chalcopyrite copper gallium ditelluride | PBEsol | a-axis length: 5.984 angstrom | c: 11.953 angstrom; vs experimental value: a = 6.013, c = 11.93 Å (chalcopyrite, 298 K)
hexagonal P4O10 (R3c) | MS2 (remark: it relaxed far from the starting structure) | V/N: 17.6 Å³ per atom; vs experimental value: volume = 14.59 Å³/atom (diffraction)
CsCuS₆ (P1̄, No. 2) | HSE06 | ΔEf: -0.38 eV atom⁻¹
Bi2Ge3O9 (P63/m) | revTPSS | isotropic shear modulus: 31.0 GPa | isotropic Young's modulus: 75.3 GPa | Poisson's ratio (polycrystalline average): 0.214 | elastic stiffness constant C11: 98.2 GPa | elastic stiffness constant C12: 14.2 GPa | elastic stiffness constant C13: 25.2 GPa
perovskite KCoF3 (Pm-3m) | BLYP | ΔEf: -2.35 eV atom⁻¹
orthorhombic iron diselenide | vdW-DF2 | isotropic shear modulus: 68.6 GPa | isotropic Young's modulus: 163 GPa | Poisson's ratio (polycrystalline average): 0.187 | elastic stiffness constant C11: 168 GPa | elastic stiffness constant C12: 30.0 GPa | elastic stiffness constant C13: 56.0 GPa
T′-phase neodymium copper oxide | BEEF-vdW | ΔEf: -2.59 eV atom⁻¹
Na₂O₂ (disodium peroxide) (P6̄2m, No. 189) | optB86b-vdW | calculated min. direct gap: 2.30 eV